Simulation summary

| Crystal | Space group | System | measured | Functional | Average volume per atom [A^3/atom] |
|---|---|---|---|---|---|
| trigonal Ti₃TaAl₂C₂ | #156 | biaxially strained by +1.5% in the (101̄0) plane | - | DFT-PBEsol | 14.0 |
| rhombohedral Ag₈In₃Sn | #160 | [0001] axis strained uniaxially by +1% | - | DFT-HSE06 | 20.6 |
| tetragonal CaAuCd₃ | #107 | - | - | HSE12+SOC | 24.3 |
| hcp Hf | P63/mmc | - | volume 22.35 Å³/atom (diffraction) | DFT-r2SCAN | 22.2 |
| Ti4AlN3 | P63/mmc | +2.4% biaxial strain in the (0001) plane | unstrained Ti4AlN3 (P63/mmc): volume 11.33 Å³/atom (diffraction) | GFN1-xTB (tight binding) | 10.5 |
| LiNbS3 | R-3 | - | - | DFT-HSE06 | 19.7 |
| β-UCdO₄ | - | - | volume 14.09 Å³/atom (diffraction) | DFT-PBEsol | 14.1 |
| hexagonal BaCo₂Ge | #194 | - | - | HISS | 23.5 |